Within LDA, Al2CoCu (No. 123) (ε = +2.4% along [110], all other strain components zero) is found to have a softest optical mode frequency at q = 0 (negative if unstable) of 148.8 cm-1.

In experiments on Si (Fd-3m), the volume is 20.02 Å³/atom (300 K, diffraction). Within PET-OMat-S (machine-learned potential), open-framework silicon (Si24) (No. 63) is found to have an average volume per atom of 22.0 Å^3/atom.

Within PBE, A-type lanthanum oxide (-2% [0001] uniaxial strain) is found to have a mean transverse normal strain of 0.510 %.

Within PBE, Al3PAsSb (No. 156) is found to have a C13 of 32.12 GPa, a C33 of 130.5 GPa, a C44 of 32.27 GPa, a νH of 0.256, an empirically estimated Vickers hardness of 5.574 GPa and a longitudinal sound velocity vl (polycrystalline) of 5.702 km/s.